Simulation summary

With r2SCAN meta-GGA, we obtain for danburite (B2CaO8Si2) a length of lattice vector a of 8.038 Å, a lattice constant b of 7.734 Å and a cell length c of 8.773 Å. Experiment gives it a = 8.038, b = 7.73, c = 8.752 Å (diffraction, on the paper's own axes).
With DFT (PBEsol), we obtain for triclinic InP2Se6Tl (space group P-1, triclinic) a length of lattice vector a of 6.434 Å, a lattice constant b of 7.572 Å, a cell length c of 12.063 Å, an angle between the b and c axes of 100.77 °, a β of 93.63 ° and a lattice angle γ of 113.22 °.
With vdW-DF3-opt2, we obtain for CoPt3 (space group Pm-3m) a length of lattice vector a of 3.859 Å. Experimentally, CoPt3 (Pm-3m) has a = 3.831 Å (Cu3Au (L1_2) type, ordered at 700 C).
With BLYP, we obtain for kesterite-type CZGeSe a length of lattice vector a of 5.793 Å and a cell length c of 11.514 Å. As measured, it has a = 5.61 Å (X-ray diffraction).
With r2SCAN+D3, we obtain for orthorhombic Ge3NiY (space group Cmmm, orthorhombic) a length of lattice vector a of 4.050 Å, a lattice constant b of 21.402 Å and a cell length c of 4.055 Å. Experiment gives Ge3NiY (Cmmm) a = 4.06, b = 21.529, c = 4.063 Å (SmNiGe3-type orthorhombic, powder XRD, on the paper's own axes).
Calculations on monoclinic LiBO2 (lithium metaborate) (space group P21/c, monoclinic) with revPBE yield a length of lattice vector a of 5.707 Å, a lattice constant b of 4.421 Å, a cell length c of 6.933 Å and a β of 108.56 °. Measurements on it find a = 5.853, b = 4.346 Å (monoclinic, infinite BO2 chains, single crystal, P2_1/c setting, single-crystal XRD, on the paper's own axes).
With LAK, we obtain for orthorhombic SiP (space group Cmc21) a length of lattice vector a of 3.544 Å, a lattice constant b of 20.694 Å and a cell length c of 14.404 Å. Experiment gives SiP (Cmc21) a = 3.526, b = 20.563, c = 13.666 Å (293 K, diffraction, on the paper's own axes).
Calculations on orthorhombic europic fluoride with r2SCAN meta-GGA yield a length of lattice vector a of 6.665 Å, a lattice constant b of 7.053 Å and a cell length c of 4.415 Å. In the lab, it shows a = 6.616, b = 7.013, c = 4.392 Å (diffraction, on the paper's own axes).
With MS2, we obtain for L12 scandium trialuminide a length of lattice vector a of 4.083 Å. Experimentally, it has a = 4.103 Å (L12 ordered cubic, 300 K).
Calculations on sulvanite copper niobium sulfide (space group P-43m, cubic) with r2SCAN meta-GGA yield a length of lattice vector a of 5.481 Å. In the lab, it shows a = 5.501 Å (powder XRD).
With r2SCANh, we obtain for Ni3Ti-type HfPd3 a length of lattice vector a of 5.611 Å and a cell length c of 9.207 Å. Measurements on it find a = 5.593, c = 9.193 Å (D0_24).
With PBE+D3, we obtain for Cs2CrO4 (space group Pnma) a length of lattice vector a of 8.466 Å, a lattice constant b of 6.326 Å and a cell length c of 11.280 Å. When it is measured, a = 8.363, b = 6.226, c = 11.135 Å (diffraction, on the paper's own axes).
Calculations on cubic Li (elemental lithium) (space group Im-3m, cubic) with DFT-LDA yield a length of lattice vector a of 3.362 Å. In experiments on it, a = 3.51 Å (bcc, 298 K).
Calculations on Cs2W3O9(TeO3) (space group P63) with revTPSS yield a length of lattice vector a of 7.376 Å and a cell length c of 12.568 Å. Experiment gives Cs2W3O9(TeO3) (P63) a = 7.328, c = 12.408 Å (296 K, diffraction).
Calculations on tetragonal Ge2Na2Se6Zn (space group I4/mcm, tetragonal) with revPBE+D3 yield a length of lattice vector a of 7.569 Å and a cell length c of 18.557 Å. In the lab, it shows a = 7.757, c = 18.734 Å (293 K, diffraction).
Calculations on spinel CoCr2O4 (space group Fd-3m) with PBE+U yield a length of lattice vector a of 8.438 Å. Experimentally, it has a = 8.335 Å (diffraction).
Calculations on MnPSe3 (space group R-3) with vdW-DF3-opt2 yield a length of lattice vector a of 6.335 Å and a cell length c of 19.611 Å. In the lab, MnPSe3 (R-3) shows a = 6.38 Å.
With HSE06 hybrid DFT, we obtain for BaSnS2 (space group P21/c) a length of lattice vector a of 6.125 Å, a lattice constant b of 12.358 Å, a cell length c of 6.300 Å and a β of 95.35 °. As measured, it has a = 6.092, b = 12.162, c = 6.246 Å (monoclinic, P21/c setting, powder XRD, on the paper's own axes).
Calculations on B20 MnSi (space group P213) with BEEF-vdW yield a length of lattice vector a of 4.519 Å. As measured, it has a = 4.557 Å (cubic).
Calculations on rocksalt neodymium(III) nitride with revPBE yield a length of lattice vector a of 5.193 Å. Experimentally, NdN (Fm-3m) has a = 5.1 Å (diffraction).
Calculations on orthorhombic La-4310 (space group Cmce, orthorhombic) with RPBE yield a length of lattice vector a of 5.465 Å, a lattice constant b of 28.475 Å and a cell length c of 5.599 Å. As measured, it has a = 5.413, b = 27.96, c = 5.462 Å (diffraction, on the paper's own axes).
With HSEsol, we obtain for orthorhombic YFO (space group Pnma, orthorhombic) a length of lattice vector a of 5.545 Å, a lattice constant b of 7.537 Å and a cell length c of 5.230 Å. Experiment gives YFeO3 (Pnma) a = 5.576, b = 7.6, c = 5.28 Å (powder XRD, on the paper's own axes).
With SCAN, we obtain for BaMgF4 (space group Cmc21) a length of lattice vector a of 4.109 Å, a lattice constant b of 14.382 Å and a cell length c of 5.795 Å. As measured, it has a = 4.127, b = 14.514, c = 5.82 Å (250 K, diffraction, on the paper's own axes).
With r2SCAN0, we obtain for tetragonal Al3F14Na5 (space group P4/mnc, tetragonal) a length of lattice vector a of 6.920 Å and a cell length c of 10.318 Å. In experiments on it, a = 7, c = 10.39 Å (chiolite, powder, 298 K, X-ray diffraction).